Calculated properties

Calculations on ordered In0.5GaAl0.5Se3 (R3) with revTPSS (remark: doubtful) yield a density of states within about 0.2 eV of the Fermi level of 0.008 states/eV per atom.
Calculations on Al2Ni3Ti3 (Pm) with r2SCAN yield a density of states within about 0.2 eV of the Fermi level of 0.820 states/eV per atom.
With LDA, we obtain for S4SnW (P2/m) (under 1 GPa) a density of states within about 0.2 eV of the Fermi level of 0.292 states/eV per atom.
Calculations on Ag2Y (I4/mmm) (sheared by +1.5% between the [110] and [001] axes) with AM05 yield a density of states within about 0.2 eV of the Fermi level of 0.428 states/eV per atom and a mean Fermi velocity of 5.575 10⁵ m/s.
With optB88-vdW, we obtain for 6R-TaS2 (R3m) (started as R3m (form 2)) a density of states within about 0.2 eV of the Fermi level of 0.555 states/eV per atom.
With WC, we obtain for Ge3LiO4 (Cmmm) (under 20 GPa) a density of states within about 0.2 eV of the Fermi level of 0.209 states/eV per atom.
Calculations on As2OTe2 (P4/nmm) with LDA (VWN) (remark: doubtful) yield a density of states within about 0.2 eV of the Fermi level of 0.152 states/eV per atom.
With PBEsol, we obtain for Mo2W (Fmmm) (+2% strain along the [001] axis, no transverse cell relaxation) a density of states within about 0.2 eV of the Fermi level of 0.547 states/eV per atom, a mean Fermi velocity of 7.672 10⁵ m/s and a uniaxial stress, positive in tension of 8.807 GPa.
Calculations on TlBi (R-3m) with LDA yield a density of states within about 0.2 eV of the Fermi level of 0.599 states/eV per atom.
Calculations on MnTe2Zn (R-3m) (ε_[0001] = +2.4%, uniaxial) with WC yield a density of states within about 0.2 eV of the Fermi level of 0.495 states/eV per atom, a mean Fermi velocity of 4.932 10⁵ m/s, a spin polarisation near the Fermi level of -2.25 % and a largest spin moment on one atom of 3.431 μB.
With PBEsol, we obtain for NbW (Cmmm) a density of states within about 0.2 eV of the Fermi level of 0.652 states/eV per atom and a mean Fermi velocity of 7.227 10⁵ m/s.
With LDA, we obtain for BaNb2O6Pb (P4/mmm) (under 10 GPa) a density of states within about 0.2 eV of the Fermi level of 0.287 states/eV per atom.
With optB88-vdW, we obtain for Fe5Ni3 (Cmmm) (+2.4% biaxial strain in the (100) plane, other dimensions held) a density of states within about 0.2 eV of the Fermi level of 1.129 states/eV per atom, a spin polarisation near the Fermi level of -7.73 % and a largest spin moment on one atom of 2.334 μB.
Calculations on cubic GaMn3 (Fm-3m) (ε_[110] = +1.5%, uniaxial) with PBEsol yield a density of states within about 0.2 eV of the Fermi level of 0.969 states/eV per atom, a mean Fermi velocity of 1.596 10⁵ m/s, a largest spin moment on one atom of 2.508 μB, an energy relative to the unstrained cell of -0.817 meV/atom and a uniaxial stress, positive in tension of 0.738 GPa. As measured, unstrained GaMn3 (I4/mmm) has an ordered moment of 2 μB (powder, for Mn, neutron diffraction).
With vdW-DF2, we obtain for NiPtSi (F-43m) (ε_biax = +3% in the (110) plane) a density of states within about 0.2 eV of the Fermi level of 0.451 states/eV per atom and a mean Fermi velocity of 6.274 10⁵ m/s.
Calculations on Ag2AuSn (P-6m2) with PBE (remark: doubtful) yield a density of states within about 0.2 eV of the Fermi level of 0.312 states/eV per atom and a mean Fermi velocity of 11.06 10⁵ m/s.